| formula | space group | case | method | remark | cell volume per atom [Å³ per atom] | expt. |
|---|---|---|---|---|---|---|
| AlB2-type tantalum diboride | P6/mmm | - | r2SCAN+rVV10 | - | 9.1 | volume 8.81 Å³/atom (diffraction) |
| SnMgO₂ | P4mm | - | rev-vdW-DF2 | - | 18.0 | - |
| LuGdO₃ | Pnma | - | PBE+U | - | 13.9 | - |
| Ti₅SiC₆ | P31m | - | MACE-MPA-0 (machine-learned potential) | - | 11.8 | - |
| GaB₂Sb₃ | Cc | - | DFT-PBEsol | - | 21.0 | - |
| indium(III) phosphide (InP) | - | - | PBE+D3(BJ) | - | 25.8 | volume 25.41 Å³/atom (diffraction) |
| TiSi₅C₆ | P3m1 | - | PET-OMat-S (machine-learned potential) | - | 11.0 | - |
| ordered Ti₀.₇₅Zr₀.₂₅O₂ | P-4m2 | - | DFT (LDA) | - | 9.7 | - |
| TiSe₂O₆ | P2₁/c | biaxial ε∥ = +3%, (100) plane | r2SCAN+D3(BJ)-ATM | - | 14.5 | unstrained TiSe2O6 (P21/c): volume 13.75 Å³/atom (diffraction) |
| PtRuMn₆N₂ | P4/mmm | - | DFT-PBE | doubtful | 11.7 | - |
| Ga₃AlIn₄N₇P | Pm | biaxial ε∥ = +1.5%, (001) plane | PET-MAD-S 1.6 (machine-learned potential) | - | 14.4 | - |
| 18R-ZnS | R3m | - | Stillinger-Weber (force field) | - | 19.7 | ZnS (16-layer polytype, P63mc): volume 19.78 Å³/atom (diffraction) |
| AgNiCo₂ | P3m1 | - | DFT-PBEsol | - | 12.1 | - |
| La₂MgGeO₆ | P4/mmm | - | DFT-r2SCAN | - | 11.6 | - |
| NbTaSe₃ | P2₁/m | at 2 gigapascals | DFT-PBE | - | 20.0 | - |
| HgCuAs | P4/nmm | - | vdW-DF-C09 | - | 17.8 | - |